Simulation summary

formula	symmetry	system	method	remark	result	expt.
TaNb3P4	Cc	Cc order with 38% unlike pairs	PET-OMat-S (machine-learned potential)	-	formation energy per atom -0.97 eV atom⁻¹	-
In$_5$GaAl$_2$N$_8$ (indium gallium aluminum nitride)	Cm	-	LAK	-	hole effective mass (harmonic mean over directions) 0.460 m_0	-
PtIn2	Fm-3m	-	r2SCAN	without LO-TO splitting	highest phonon wavenumber at q = 0 (without LO–TO splitting) 137 cm-1	-
alpha-GeTe	-	-	PBEsol	-	bulk modulus 45 GPa	bulk modulus 49.9 GPa
Co$_5$Ni$_5$B$_2$ (cobalt nickel boride)	F$\bar{4}$3m	-	PBE	-	lattice parameter a 9.847 angstrom	-
SnPtS4	-	sheet, on the lattice of SnPtSe4	HSE06	-	theoretical direct band gap 2.553 eV	-
WMoS$_3$Se	P3m1	-3% uniaxial strain along [0001]	GFN1-xTB (tight binding)	doubtful: it relaxed to a cell whose proportions differ from the given one's by over 8%	strain energy E$_s$ 5.195 meV per atom; axial stress under uniaxial loading (tensile positive) -3.392 GPa	-
rock-salt SrS	Fm$\bar{3}$m	+3% uniaxial strain along [001], other dimensions held	PET-MAD-S 1.6 (machine-learned potential)	without LO-TO splitting	highest phonon wavenumber at q = 0 (without LO–TO splitting) 191 cm-1	unstrained SrS (Fm-3m): zone-centre TO phonon 185 cm⁻¹
HfVSiGe	Pmm2	-	PBE	-	density of states within about 0.2 eV of the Fermi energy 0.643 states/eV per atom	-
SnS (tin sulfide)	-	freestanding sheet, -0.75% biaxial strain in its plane	LDA	doubtful	effective mass of electrons 0.97 m_0	-
NaH	Fm-3m	+1% biaxial strain in the (001) plane	PBE	-	strain energy E$_s$ 0.395 meV per atom; avg. in-plane stress (+ = tension) 0.473 GPa	-
AsTe$_3$	R3m	-	PBEsol	-	volume per atom 27.5 A^3/atom	-
Ni6MnO8	R-3m	-	PBEsol+U	-	total magnetic moment per atom 0.20 μ_B/atom	-
RbPbI$_3$ (rubidium lead iodide)	Pm$\bar{3}$m	at 2 GPa	HSE06	-	theoretical direct band gap 0.990 eV	-
Fe-Co compound Fe$_3$Co	Cmmm	-	TPSS	-	total magnetic moment per atom 2.18 μ_B/atom	Fe0.75Co0.25 (alloy, Im-3m): saturation moment per atom 2.45 μB (magnetization)
Mg$_2$ZnCl$_6$ (magnesium zinc chloride)	C2/m	+2% biaxial strain in the (100) plane	LDA	-	volume per atom 21.1 A^3/atom	-